DFT results

We ran r2SCAN+rVV10 on monoclinic Tl2Ga2S3Se (space group Cm) and found that its heat of formation is -0.72 eV/atom.
We ran r2SCAN on MAX-phase niobium gallium carbide (under biaxial strain of -1.2% in the (11-20) plane) and found that its frequency of the lowest Γ-point optical mode (negative values denote imaginary frequencies) is 86.56 1/cm.
When orthorhombic Cd2Zn3Se4Te (space group Imm2) is calculated with PBEsol, the modulus of rigidity (Hill average) is 21.11 GPa, the modulus of elasticity (Hill average) is 56.28 GPa, the ν_VRH is 0.333, the longitudinal sound speed in the polycrystalline material is 3.882 km/s and the polycrystalline transverse sound velocity is 1.942 km/s.
When Pb3O4 (space group Pbam) (-1.5% biaxial strain in the (100) plane) is calculated with PBEsol, the frequency of the lowest Γ-point optical mode (negative values denote imaginary frequencies) is 29.62 1/cm, the ⟨ε_∞⟩ is 6.941 and the isotropically averaged refractive index n(λ → ∞) is 2.635. As measured, unstrained Pb3O4 (P42/mbc) has a refractive index of 2.5.
We ran TASK on tetragonal Ca2Zn2OSe2F2 (space group I4/mmm) (remark: doubtful) and found that its CBM effective mass is 0.38 m_0.
We ran r2SCAN on hexagonal Ti2Te (space group P6_3/mmc) and found that its near-Fermi-level density of states (DOS, window half-width ≈ 0.2 eV) is 0.714 states/eV per atom.
We ran BEEF-vdW on monoclinic V3Zn6Al2Ga (space group C2/m) and found that its near-Fermi-level density of states (DOS, window half-width ≈ 0.4 eV) is 0.427 states/eV per atom.
When LaHfN2I (space group P21/m) (at 2 GPa) is calculated with PBEsol, the mean atomic volume is 21.7 Å³/atom.
When orthorhombic Ba2MgCd3Ge4 (space group C222) is calculated with r2SCAN, the unit-cell parameter a is 6.637 Å, the cell length b is 11.31 Å, the unit-cell parameter c is 6.645 Å, the ρ_calc is 6.173 g/cm^3, the mean nearest-neighbour (NN) spacing is 2.857 Å and the shortest center-to-vertex distance in the Mg coordination polyhedron is 2.765 Å.
When tetragonal K2CdSnS4 (space group I-4) is calculated with PBEsol, the mean atomic volume is 28.2 Å³/atom.
When Cs2H2S (space group I4/mmm) is calculated with RPA@r2SCAN, the heat of formation is -0.79 eV/atom.
We ran PBEsol on Y2N (space group I41/amd) and found that its near-Fermi-level density of states (DOS, window half-width ≈ 0.2 eV) is 0.961 states/eV per atom.
When trigonal La3LuO6 (space group P3m1) (ε_[0001] = +3.6%, uniaxial) is calculated with r2SCAN, the mean atomic volume is 15.8 Å³/atom.
We ran HSE06 on tetragonal Pb6CdSe7 (space group I4/mmm) and found that its calculated electronic band gap is 0.94 eV.
We ran optB88-vdW on B1 scandium nitride (under biaxial strain of -1.5% in the (110) plane) (remark: without LO-TO splitting) and found that its highest-frequency Γ mode without LO–TO splitting is 329 1/cm. Experiment gives ScN (Fm-3m) a highest zone-centre phonon of 340.7 cm⁻¹ (film, spectroscopic ellipsometry).
We ran LDA on tetragonal AgCuGa4 (space group P4/mmm) and found that its heat of formation is -0.06 eV/atom.